NpCl4 (I41/amd): theory against experiment

Formation energy. Calculations give -2.048 eV/atom with r2SCAN+U, -2.14 eV/atom with r2SCAN, -2.182 eV/atom with r2SCAN+rVV10, -1.591 eV/atom with PBEsol and -1.677 eV/atom with SevenNet-0 (machine-learned potential). Experiment gives -987.5 kJ/mol, or -2.047 eV/atom (formation enthalpy, 298 K, solution calorimetry in HCl), -992 kJ/mol, or -2.06 eV/atom (formation enthalpy, tetragonal, 298 K), -984 kJ/mol, or -2.04 eV/atom (formation enthalpy, 298.15 K, value selected in the NEA critical review) and -984 kJ/mol, or -2.0397 eV/atom (formation enthalpy, single crystal, 298 K).

Lattice constant c. Calculations give 7.504 Å with PBEsol. In the lab it is 7.47 Å (tetragonal) and 7.457 Å (diffraction).

Lattice constant a. Calculations give 8.187 Å with PBEsol. Experiment gives 8.27 Å (tetragonal) and 8.25 Å (ThCl4 type, body-centred tetragonal, X-ray diffraction).